DFT results

We ran rVV10 on C14 Laves phase Fe<sub>2</sub>Ta and found that its Ta spin moment is 0.07 Bohr magnetons and its Fe spin moment is 1.26 Bohr magnetons.

When cubic caesium lead chloride is calculated with B3LYP, the ΔE<sub>f</sub> is -1.7 eV atom⁻¹.

When FeV2O4 [Fd-3m] is calculated with DFT-LDA, the volume is 10 Å³/atom. In the lab, FeV2O4 (Fd-3m) shows a volume of 10.79 Å³/atom (diffraction).

When cubic ferrous aluminate [Fd-3m, No. 227] is calculated with r2SCAN+D3 (remark: D3 may have made this false), the C<sub>33</sub> is 280 GPa, the C<sub>44</sub> is 116 GPa and the C<sub>66</sub> is 116 GPa. Experimentally, it has a C44 of 133.5 GPa (single crystal, MHz ultrasonics).

We ran PBE0 on Heusler InMnCu<sub>2</sub> and found that its Mn spin moment is 4.29 Bohr magnetons.

We ran OFR2 on tetragonal AlNaGe [P4/nmm, No. 129] and found that its volume is 21 Å³/atom. Experiment gives it a volume of 21.46 Å³/atom (diffraction).

When tetragonal BaTiO3 [P4mm] is calculated with MS2, the volume is 13 Å³/atom. Measurements on BaTiO3 (P4mm) find a volume of 12.85 Å³/atom (diffraction).

We ran LAK on L12 Rh<sub>3</sub>Nb and found that its K<sub>0</sub> is 233 GPa.

When PbCl2-type tin dichloride is calculated with PET-OMATPES (a learned potential that was trained on r2SCAN), at its own relaxed structure and not DFT's, the volume is 28 Å³/atom. Measurements on it find a volume of 26.49 Å³/atom (diffraction).

When tetragonal MnPb<sub>2</sub>O<sub>4</sub> [P-42<sub>1</sub>c, No. 114] is calculated with r2SCANh, the calculated bandgap is 2.4 eV.

We ran DFT (PBEsol) on cubic nickelous oxide [Fm-3m, No. 225] and found that its low-frequency dielectric constant is 32. Measurements on NiO (Fm-3m) find a static permittivity of 12 (298 K, above 100 kHz).

When rock-salt magnesium monoxide is calculated with PBE0, the volume is 9 Å³/atom. As measured, it has a volume of 9.34 Å³/atom (diffraction).

When Tb3Fe5O12 [Ia-3d] is calculated with PBE+U, the K<sub>0</sub> is 148 GPa.

When monoclinic SmNaP<sub>2</sub>S<sub>6</sub> [P2<sub>1</sub>/c, No. 14] is calculated with BEEF-vdW, the volume is 23 Å³/atom. Measurements on it find a volume of 21.80 Å³/atom (diffraction).

We ran r2SCANh on monoclinic CdNa<sub>2</sub>Ge<sub>2</sub>Se<sub>6</sub> [Cc, No. 9] (structure relaxed with r2SCAN+rVV10) and found that its calculated bandgap is 2.5 eV.

When tetragonal yttrium tetraboride [P4/mbm, No. 127] is calculated with MACE-MPA-0 (a learned potential that was trained on PBE), at its own relaxed structure and not DFT's, the ΔE<sub>f</sub> is -0.6 eV atom⁻¹. In experiments on it, the formation enthalpy is -261.7 kJ/mol (UB4 type, 298 K, reaction calorimetry with Pt).